With HSE06, we obtain for Ba3SrGe2O8 (Amm2) a calculated VBM–CBM gap of 4.3 eV.

Calculations on MnCoFe6Pt2Ni6 (Cm) with PBEsol yield a calculated VBM–CBM gap of 0.0 eV.

With optB88-vdW, we obtain for cubic AgRh2Ge (#221) a calculated VBM–CBM gap of 0.0 eV.

Calculations on hexagonal AlB2N3 (#176) with LDA yield a calculated VBM–CBM gap of 2.7 eV.

Calculations on cubic Cu7Ti (#225) with PBEsol yield a calculated VBM–CBM gap of 0.0 eV.

With r²SCAN, we obtain for TaW7 (Cmmm) a calculated VBM–CBM gap of 0.0 eV.

With HSE06, we obtain for rhombohedral CrVW3N5 (#160) (under an applied pressure of 4.5 GPa) (remark: not the ground state) a calculated VBM–CBM gap of 0.0 eV.

Calculations on W4Se5S3 (Cm) (+1.5% uniaxial strain along [010]) with LDA yield a calculated VBM–CBM gap of 0.9 eV.

Calculations on Ca2Ni6SnC (R-3m) (-2.4% biaxial strain in the (0001) plane) with PBEsol yield a calculated VBM–CBM gap of 0.0 eV.

With HSE06, we obtain for orthorhombic InPSTe2 (#44) (under an applied pressure of 0.5 GPa) a calculated VBM–CBM gap of 0.0 eV.

With r²SCAN, we obtain for rhombohedral BeNaKGeI6 (#146) a calculated VBM–CBM gap of 3.3 eV.

With HSE06, we obtain for rhombohedral Cr3W4 (#166) a calculated VBM–CBM gap of 0.0 eV.

With LDA, we obtain for tetragonal RhIrMnTa (#119) a calculated VBM–CBM gap of 0.0 eV.

With HSE06, we obtain for tetragonal Zn4Na2KCsP4 (#107) a calculated VBM–CBM gap of 1.1 eV.

With PBEsol, we obtain for tetragonal SnAuCo (#139) (under an applied pressure of 6 GPa) a calculated VBM–CBM gap of 0.0 eV.

Calculations on monoclinic Al3In2AsSb4 (#8) with rSCAN yield a calculated VBM–CBM gap of 0.9 eV.

With HISS, we obtain for rhombohedral Cu3Mn3Se8 (#166) (uud state) a calculated VBM–CBM gap of 0.0 eV.

With HSE06, we obtain for Co2Mn (I4/mcm) a calculated VBM–CBM gap of 0.0 eV.

Calculations on triclinic Ba4C2N4Br2ICl (#1) with PBEsol yield a calculated VBM–CBM gap of 3.8 eV.

With GW (G₀W₀@PBEsol), we obtain for rhombohedral Bi4Ba3O9 (#155) a calculated VBM–CBM gap of 2.3 eV.

With AM05, we obtain for Ba2LuGaAu2Te6 (C2/m) a calculated VBM–CBM gap of 0.0 eV.

With HISS, we obtain for trigonal Al2Cr3NbC2 (#156) ((0001) plane strained biaxially by -2%) a calculated VBM–CBM gap of 0.0 eV.

Calculations on α-MoO3 (#62) with HSE06 yield a calculated VBM–CBM gap of 3.2 eV. Experimentally, it has a band gap of 3.0 eV (orthorhombic layered).

With HSE06, we obtain for In2Ga3P4Sb (Cm) (-1.2% uniaxial strain along [010]) a calculated VBM–CBM gap of 1.4 eV.

Calculations on orthorhombic Ti2HfN (#36) with r²SCAN yield a calculated VBM–CBM gap of 0.0 eV.

With optB86b-vdW+U+SOC, we obtain for PbFCl-type GdOCl a calculated VBM–CBM gap of 4.5 eV.

Calculations on rhombohedral ZnNiSrSi (#160) with r²SCAN yield a calculated VBM–CBM gap of 0.0 eV.

With HSE06, we obtain for WCoNi2Al4 (P4/mmm) a calculated VBM–CBM gap of 0.0 eV.

Calculations on tetragonal ZnMgS2 (#115) with GW (G₀W₀@HSE06) yield a calculated VBM–CBM gap of 4.6 eV.

With HSE06+D3(BJ), we obtain for triclinic C16H22Se8 (#2) a calculated VBM–CBM gap of 1.2 eV.

Calculations on CdS (P3m1) with HSE06 yield a calculated VBM–CBM gap of 2.1 eV. When CdS (P63mc) is measured, the band gap is 2.5 eV (298 K).

With GW (G₀W₀@r2SCAN), we obtain for rhombohedral Si7Ge2Sn5 (#160) (under an applied pressure of 3 GPa) a calculated VBM–CBM gap of 0.6 eV.